compound, space group, case, functional, remark, result, experiment
CH7P7O4, Pc, at 1.5 GPa, HSEsol, -, calculated E_g 1.82 eV, -
Mg2ZrTiIr2Zn2, P-4m2, -, SevenNet-0 (machine-learned potential), -, lowest zone-center optical phonon frequency (negative if imaginary) -35.89 1/cm, -
C6H4N2O4, P21/c, -, r²SCAN+D3(BJ), -, atomic volume 10.0 Å^3/atom, volume = 10.42 Å³/atom (diffraction)
Ni2PbY, P63/mmc, -, r2SCAN meta-GGA, -, calculated E_g 0.00 eV, -
Ge3Ti4V, I4/mcm, -2.4% uniaxial strain along [110], PET-OMAD-S (machine-learned potential), -, atomic volume 14.8 Å^3/atom, -
La4Se3Sn, I4/mmm, "-2.25% uniaxial strain along [110], other dimensions held", GGA-PBEsol, -, "density of states N(E) averaged over approximately E_F ± 0.2 eV 0.433 states/eV per atom; E(ε) − E(0) 5.403 meV/atom; uniaxial stress (+ tensile, − compressive) -2.670 GPa", -
Ta2Nb5, I4/mmm, +1% biaxial strain in the (001) plane, GGA-PBEsol, -, density of states N(E) averaged over approximately E_F ± 0.2 eV 1.448 states/eV per atom; E(ε) − E(0) 2.389 meV/atom; mean biaxial stress (tension positive) 2.551 GPa, -
NaAg2TlSe2, P-3m1, -, GAM, -, elastic tensor component C44 6.80 GPa; Poisson's ratio (Hill) 0.354; longitudinal wave velocity of the polycrystalline aggregate 2.426 km/s; v_t (polycrystal) 1.153 km/s; Debye temperature from elastic wave velocities 126.9 K, -
CuGa2Sc, Cmcm, -, GGA-PBEsol, without LO-TO splitting, highest Γ-point phonon frequency 253 1/cm, -
Al2CuHf2Ni3, P3m1, at 9 GPa, OFR2, -, density of states N(E) averaged over approximately E_F ± 0.2 eV 0.395 states/eV per atom, -
3C-SiC, F-43m, -, TPSS, -, calculated E_g 1.48 eV, "band gap = 2.36 eV (3C, 298 K)"
RbAuF4, P4/mmm, -, DFT-LDA, -, density of states N(E) averaged over approximately E_F ± 0.2 eV 0.158 states/eV per atom, -
Mg5Na, P6/mmm, on the lattice of SrMg5, GGA-PBEsol, -, mean NN distance 3.148 angstrom; avg. NN distance at the Na site (18 neighbors) 3.827 angstrom, -
Ni2AuAl5, P2, -, r2SCAN meta-GGA, -, avg. NN distance at the Au site (12 neighbors) 2.707 angstrom, -
lithium oxide, Pnma, -1.5% uniaxial strain along [001], GGA-PBEsol, -, atomic volume 7.5 Å^3/atom, unstrained Li2O (Fm-3m): volume = 8.18 Å³/atom (diffraction)
AlB2-type vanadium diboride, P6/mmm, -, TM, -, E_form -0.82 eV per atom, formation enthalpy = -0.704 eV/atom (298 K)
Cu3GaTi2, Cmmm, -, GGA-PBEsol, -, mass density 7.234 g cm⁻³; mean NN distance 2.644 angstrom; a 3.888 angstrom; unit cell dimension b 11.68 angstrom; unit-cell edge length c 3.601 angstrom; avg. NN distance at the Ga site (8 neighbors) 2.655 angstrom, -
cesium hexafluorosilicate, Fm-3m, -, HISS, -, calculated E_g 10.47 eV, -
Pd2NiSn, P4/mmm, -, PET-OMat-S (machine-learned potential), -, elastic tensor component C44 67.38 GPa; Poisson's ratio (Hill) 0.329; longitudinal wave velocity of the polycrystalline aggregate 4.649 km/s; v_t (polycrystal) 2.347 km/s; Debye temperature from elastic wave velocities 315.1 K, -
InVF6, Fm-3m, on the lattice of LuVF6, r2SCAN meta-GGA, -, net magnetization 0.25 μ_B/atom, -
TiRhCoPb, F-43m, -, HSE06 hybrid DFT, not the ground state, E_form -0.50 eV per atom, -
CrCsSe2, R-3m, -, DD-PBE0, -, calculated E_g 1.67 eV, -
PbMoF6, P312, -1.5% uniaxial strain along [0001], GGA-PBEsol, -, atomic volume 16.9 Å^3/atom, -
FeGeRe, P63/mmc, -, GGA-PBEsol, -, density of states N(E) averaged over approximately E_F ± 0.2 eV 1.301 states/eV per atom; spin polarization near E_F -1.70 %; largest local spin magnetic moment μ_spin 1.325 μB, -